{"compound": "GeSiN2O", "space_group": "P2_1, monoclinic", "system": "-1.5% (010) biaxial strain", "method": "DFT (PBEsol)", "atomic volume [Å³/atom]": 13}
{"compound": "ordered AgAl0.5Ga0.5Se2", "space_group": "Ama2, orthorhombic", "method": "SevenNet-l3i5 (machine-learned potential)", "atomic volume [Å³/atom]": 26}
{"compound": "intermetallic RuIr", "space_group": "P-6m2, hexagonal", "system": "-2% (0001) biaxial strain", "method": "RPBE", "average DOS within approximately ±0.2 eV of the Fermi level [states/eV per atom]": 0.878, "⟨vF⟩ [10⁵ m/s]": 5.787}
{"compound": "YNbO4 (yttrium orthoniobate)", "space_group": "I-4m2, tetragonal", "system": "uniaxial [110] strain of -1%", "method": "DFT (PBEsol)", "atomic volume [Å³/atom]": 15, "expt.": "unstrained YNbO4 (C2/c): volume = 12.22 Å³/atom (diffraction)"}
{"compound": "TiSe2 (titanium(IV) selenide)", "system": "2D form, both in-plane lattice constants changed by +3%", "method": "DFT (PBEsol)", "electron work function [eV]": 5.4}
{"compound": "GeSb2SeTe3", "system": "sheet", "method": "HSE06 hybrid DFT", "remark": "doubtful", "E_vac − E_CBM [eV]": 4.0}
{"compound": "RbHf2PCl6", "space_group": "P4/mmm, tetragonal", "method": "DFT (PBEsol)", "theoretical density [g/cc]": 4.722, "average nearest-neighbor distance [Å]": 2.651, "length of lattice vector a [Å]": 4.917, "unit-cell edge length c [Å]": 9.981, "mean distance between the hafnium site and the 6 closest atoms [Å]": 2.483}
{"compound": "CsH2AsO4 (CDA)", "space_group": "P2_1/m, monoclinic", "system": "uniaxial [100] strain of +0.5%", "method": "DFT (PBE)", "remark": "doubtful", "hole eff. mass (directional harmonic avg.) [m_0]": 5.742}
{"compound": "intermetallic PdAgNiIn", "space_group": "P3m1, trigonal", "method": "PET-OMat-S (machine-learned potential)", "elastic constant C44 [GPa]": 43.23, "Hill-averaged Poisson ratio": 0.383, "polycrystalline longitudinal elastic wave velocity vl [km s⁻¹]": 3.778, "transverse wave speed cT in a polycrystalline solid [km s⁻¹]": 1.643, "Debye temperature (elastic) [K]": 216.1}
{"compound": "zinc-blende AlP", "space_group": "F-43m", "system": "-1.5% uniaxial strain along [001]", "method": "DFT (PBE)", "lowest q = 0 optical phonon frequency ν_opt (minus sign if imaginary) [cm⁻¹]": 427.3, "mean clamped-ion dielectric constant": 8.139, "mean long-wavelength refractive index": 2.853, "Δn (ne − no)": -0.018, "expt.": "unstrained AlP (F-43m): electronic permittivity = 7.54; unstrained AlP (zinc-blende, F-43m): refractive index = 2.99 (at 500 nm)"}
{"compound": "Sb2SSeTe", "system": "2D form", "method": "HSE06@PBE", "remark": "doubtful", "valence band maximum below the vacuum level [eV]": 6.2}
{"compound": "Ba2TiVS6 (barium titanium vanadium sulfide)", "space_group": "P-3m1, trigonal", "method": "DFT (PBEsol)", "formation enthalpy [eV per atom]": -1.8}
{"compound": "Ga4AlAsPSb3", "space_group": "P1", "method": "AM05", "remark": "doubtful: it includes the strain energy of another functional's geometry", "energy per atom referenced to the P1-ordered phase with 80% unlike pairs [meV atom⁻¹]": 3.774}
{"compound": "B2 TiCo", "space_group": "Pm-3m, cubic", "method": "DFT (PBE)", "theoretical density [g/cc]": 6.671, "average nearest-neighbor distance [Å]": 2.585, "length of lattice vector a [Å]": 2.985, "mean distance between the cobalt site and the 8 closest atoms [Å]": 2.585, "expt.": "a = 2.994 Å (cubic)"}
{"compound": "Ir (iridium)", "method": "DFT-LDA", "average DOS within approximately ±0.2 eV of the Fermi level [states/eV per atom]": 0.905, "⟨vF⟩ [10⁵ m/s]": 7.981, "Voigt–Reuss–Hill shear modulus [GPa]": 248.8, "E_Hill [GPa]": 619.5, "elastic constant C11 [GPa]": 668.7, "elastic constant C12 [GPa]": 272.3, "expt.": "shear modulus = 209 GPa (polycrystal, 298 K), Young's modulus = 520 GPa (fcc), C11 = 600 GPa (single crystal, 294 K), C12 = 242 GPa (single crystal, 300 K)"}
{"compound": "TaSi2CGe2", "space_group": "P3m1, trigonal", "method": "PET-OMAD-S (machine-learned potential)", "lowest q = 0 optical phonon frequency ν_opt (minus sign if imaginary) [cm⁻¹]": -61.13}
{"compound": "TiN (titanium mononitride)", "system": "+2.4% (111) biaxial strain", "method": "DFT (PBEsol)", "atomic volume [Å³/atom]": 10, "expt.": "unstrained TiN (Fm-3m): volume = 9.51 Å³/atom (diffraction)"}
{"compound": "Sn2CO6", "space_group": "C222, orthorhombic", "method": "r2SCAN+D3(BJ)", "remark": "doubtful: it includes the strain energy of another functional's geometry", "formation enthalpy [eV per atom]": -1.2}
{"compound": "intermetallic PtCuAl", "space_group": "F-43m, cubic", "method": "DFT (PBE)", "atomic volume [Å³/atom]": 17}
{"compound": "ordered In0.25Ga0.375Al0.375N", "space_group": "Pm, monoclinic", "system": "[001]–[010] shear strain: +2.25%", "method": "HSE06@PBE", "calculated band gap Eg [eV]": 2.1}
{"compound": "ordered MgGe0.5Si0.5N2", "space_group": "Pc, monoclinic", "system": "under 2.5 GPa pressure", "method": "DFT (PBEsol)", "longest Mg bond length in the first coordination shell [Å]": 2.100, "volume strain εV [%]": -1.452}
{"compound": "SnGe2N4", "space_group": "Imma", "system": "+0.75% biaxial strain in the (001) plane", "method": "DFT (PBE)", "CBM effective mass [m_0]": 0.12}
{"compound": "SiC3", "space_group": "Imm2, orthorhombic", "system": "uniaxial [100] strain of +2%", "method": "DFT (PBEsol)", "longest Si bond length in the first coordination shell [Å]": 1.920, "mean transverse strain ε_trans [%]": -0.176}
{"compound": "ordered Sr0.5Ca0.5F2", "space_group": "Imma, orthorhombic", "method": "DFT-LDA", "formation enthalpy [eV per atom]": -4.4}